A freestanding sheet of WMoS4 (strained +0.5% along both in-plane axes) was studied in DFT (PBE), where its ionisation energy equals 5.79 eV. Within DFT (PBEsol), LuNi5 (P6/mmm) (+2.4% biaxial strain in the (11-20) plane) is found to have a length of lattice vector a of 4.825 Å, a cell parameter along the c axis of 3.991 Å, a mass density of 9.879 g/cm³, an average nearest-neighbor distance of 2.441 Å, a shortest Ni–neighbor distance in the first coordination shell of 2.337 Å and a distance from nickel to the furthest atom in its first coordination sphere of 2.450 Å. Measurements on unstrained LuNi5 (P6/mmm) find a = 4.834, c = 3.969 Å (diffraction). Within DFT-LDA, CaMgF4 (P4/mmm) is found to have a volume of 11.1 Å3/atom. Within PBE+SOC, orthorhombic ZrTa2TiSi4 (Pmm2) (remark: doubtful: the k-mesh, or the interpolation on it, may be too coarse) is found to have a DOS within ~0.2 eV of EF of 0.479 states/eV per atom. Within DFT (PBEsol), α-Cs3Sb2Cl9 (P321) (at p = 4 GPa) is found to have a length of lattice vector a of 7.046 Å, a cell parameter along the c axis of 8.804 Å, a mass density of 4.218 g/cm³, an average nearest-neighbor distance of 2.750 Å, a shortest Cl–neighbor distance in the first coordination shell of 2.485 Å and a distance from chlorine to the furthest atom in its first coordination sphere of 2.680 Å. Measurements on Cs3Sb2Cl9 (P321) at ambient pressure find a = 7.633, c = 9.345 Å (diffraction). Within HSE06@PBE, a freestanding sheet of Bi4SeTe5 (remark: doubtful) is found to have a CBM depth below vacuum of 4.51 eV. Within SevenNet-0 (machine-learned potential), rhombohedral BaAl2ZrO6 (R32) (remark: without LO-TO splitting) is found to have a highest Γ-point phonon frequency of 755 cm^-1. orthorhombic Fe2Co3Pt (Cmmm) was studied in MACE-MPA-0 (machine-learned potential), where its K0 equals 205 GPa. monoclinic BeHg3Zn2Te6 (Cm) was studied in DFT (r2SCAN), where its ΔEf equals -0.31 eV/atom. Within PET-OMat-S (machine-learned potential), tetragonal CsLiPb2Cl6 (P4/mmm) (at p = 6 GPa) is found to have a volume of 29.9 Å3/atom. Within rev-vdW-DF2, monoclinic MoSn2Se6 (C2/m) (remark: not the ground state) is found to have a magnetization M of 0.07 μB per atom. Al2NP (Cm) was studied in PET-OMAD-S (machine-learned potential) (remark: without LO-TO splitting), where its highest Γ-point phonon frequency equals 635 cm^-1. trigonal TiMoAlC (P-3m1) (under biaxial strain of +3% in the (0001) plane) was studied in DFT (PBEsol), where its out-of-plane strain normal to (0001) equals -1.954 %. rhombohedral Ca3Mg3Gd2 (R-3m) (under biaxial strain of +2.4% in the (0001) plane) was studied in DFT (PBEsol), where its magnetization M equals 1.97 μB per atom. Within SevenNet-l3i5+D3(BJ) (machine-learned potential), rock-salt ZnO (Fm-3m) (+1% uniaxial strain along [110]) is found to have a total energy per atom referenced to zero strain of 0.552 meV per atom and a longitudinal stress in uniaxial tension (+) or compression (−) of 1.765 GPa. tetragonal Ca2NbPbO6 (P4/mmm) was studied in DFT (PBEsol), where its DOS within ~0.2 eV of EF equals 0.090 states/eV per atom. tetragonal HgGa2S4 (P-42m) was studied in DFT (PBE), where its volume equals 23.6 Å3/atom. Experimentally, HgGa2S4 (I-4) has a volume of 22.21 Å³/atom (diffraction). Within DFT (PBEsol), tetragonal TiCu2Al (P4/mmm) is found to have a DOS within ~0.2 eV of EF of 0.880 states/eV per atom and an average band velocity magnitude at EF of 3.324 10⁵ m/s. Within hybrid DFT (HSE06), tetragonal BaSrZr2O6 (P4/mmm) is found to have a computed direct band gap of 5.124 eV. Within DFT (PBE), Y2GaBN4 (P3m1) (at 3 GPa) is found to have a hole effective mass (harmonic mean over directions) of 1.341 mₑ. Within hybrid DFT (HSE06), cubic AlN (F-43m) is found to have a computed band gap Eg of 4.58 eV. Experimentally, it has a band gap of 5.4 eV (zincblende, 0 K). Within DFT (PBE), monoclinic Pb2ZnSSe2 (Cm) is found to have a mass density of 6.460 g/cm³, an average nearest-neighbor distance of 2.568 Å, a length of lattice vector a of 17.60 Å, a cell parameter along the b axis of 4.219 Å, a cell parameter along the c axis of 4.786 Å and a lattice angle β of the conventional cell of 104.3 deg. tetragonal LaGe2TaO8 (I-4m2) was studied in DFT (PBEsol), where its ΔEf equals -2.32 eV/atom. Within PET-OMat-S (machine-learned potential), trigonal Ga5Al5C6As2 (P3m1) (under biaxial strain of +0.5% in the (0001) plane) is found to have a volume of 14.4 Å3/atom. tetragonal RuAl2 (I4/mmm) (at p = 15 GPa) was studied in DFT (PBEsol), where its lowest Γ-point phonon frequency excluding acoustic modes (imaginary reported as negative) equals 294.5 cm^-1. Within GFN1-xTB (tight binding), trigonal ZrSSe (P3m1) (-2.4% axial strain in the [11-20] direction) (remark: doubtful: it relaxed to a cell whose proportions differ from the given one's by over 8%; without LO-TO splitting) is found to have a highest Γ-point phonon frequency of 255 cm^-1. orthorhombic LaLuAl2O6 (Pmma) (Pmma ordering, 67% unlike pairs) was studied in TPSS (remark: doubtful: it includes the strain energy of another functional's geometry), where its ΔEf equals -3.41 eV/atom. Within MS2, tetragonal ZrTi2N3 (I4/mmm) (-4.5% axial strain in the [100] direction) is found to have a DOS within ~0.2 eV of EF of 0.361 states/eV per atom. K3Cl2Br (Immm) was studied in WC, where its ΔEf equals -2.07 eV/atom. chalcopyrite MgSiAs2 (I-42d) was studied in DFT (PBEsol), where its computed band gap Eg equals 1.06 eV. Experiment gives it a band gap of 1.83 eV. Within DFT (PBE), rhombohedral CdZn2In2O6 (R3m) (+1.6% (11-20) biaxial strain, out-of-plane dimension fixed) is found to have an effective mass of electrons of 0.11 mₑ. tetragonal Mo6PtNi (P4/mmm) (at the lattice parameters of Fe6PtNi) was studied in DFT (PBEsol), where its DOS within ~0.2 eV of EF equals 0.966 states/eV per atom.